Computed values

PdNi3Au3In3 (P3m1, #156) | TASK (remark: doubtful: the average over energy may be far from the value at the Fermi level itself, and can even change the other way) | average DOS within approximately ±0.2 eV of the Fermi level: 0.471 states/eV per atom
B2PAs (P3m1, #156), +1.2% biaxial strain parallel to (0001) | PBEsol (remark: without LO-TO splitting) | highest-frequency Γ mode without LO–TO splitting: 754 cm-1
UCo2Ge2 (I4/mmm, #139), +1.6% biaxial strain parallel to (001) | HSE06 | computed electronic band gap: 0.00 eV [expt.: unstrained UCo2Ge2 (LT, ThCr2Si2 type, I4/mmm): band gap = 0 eV (a metal, no gap)]
LuGaSn2 (P4/nmm) | r²SCAN | E_f: -0.32 eV per atom
NpAu2Si2 (I4/mmm) | LDA | volume: 17.5 Å³ per atom [expt.: volume = 18.44 Å³/atom (diffraction)]
hcp Ni, -3% biaxial strain parallel to (10-10) | PBEsol | average DOS within approximately ±0.2 eV of the Fermi level: 1.979 states/eV per atom | Fermi-surface average of vF: 1.903 10⁵ m/s | spin polarisation near the Fermi level: -82.79 % | maximum atom-resolved spin moment: 0.592 Bohr magnetons | strain energy per atom: 24.10 meV/atom | ⟨σ∥⟩ (tension positive): -12.36 GPa [expt.: unstrained Ni (Fm-3m): ordered moment = 0.6 μB (for Ni, reduced to saturation at 0 K)]
MgMnAu2 (Fm-3m, #225) | HSE06 | total magnetic moment per atom: 1.11 μ_B/atom
Ti2Fe2Ir2SnAl (P-4m2, #115) | HISS (remark: doubtful: the cells may be in different spin or electronic states, so their differences needn't come from the stated change) | volume: 14.0 Å³ per atom
CaAg6Ge2 (P4/mmm, #123) | HSE06 | average DOS within approximately ±0.2 eV of the Fermi level: 0.220 states/eV per atom
MgAu2F12 (P-4m2, #115) | r2SCAN+D3(BJ) | lattice parameter a: 5.928 Å | c-axis length: 6.412 Å | density: 4.763 g cm⁻³ | average nearest-neighbour interatomic distance: 1.946 Å
CuC6F5 (Cmcm, #63) | r2SCAN+D3(BJ) | average electron effective mass: 1.46 m_0
W2Mo2CrN5 (P3m1), +1.5% uniaxial strain along [0001], other dimensions held | GAM | average DOS within approximately ±0.2 eV of the Fermi level: 0.740 states/eV per atom | strain energy per atom: 3.934 meV/atom | uniaxial stress σ (positive in tension): 9.081 GPa
Mg5CoNi2O8 (P4/mmm, #123) | r2SCAN+rVV10 (remark: not the ground state) | total magnetic moment per atom: 0.44 μ_B/atom
2H-CuAlO2 (P6_3/mmc, #194), +4.5% [1-100]/[0001] shear strain | r²SCAN | strain energy per atom: 2.588 meV/atom | shear component of the stress tensor: 1.845 GPa
MgMnSe2 (P4/mmm), at 5 GPa | PBEsol (remark: not the ground state) | total magnetic moment per atom: 1.11 μ_B/atom
CO2 (Cmce, #64), at a pressure of 0.5 GPa | LDA | hole effective mass (harmonic mean over directions): 2.101 m_0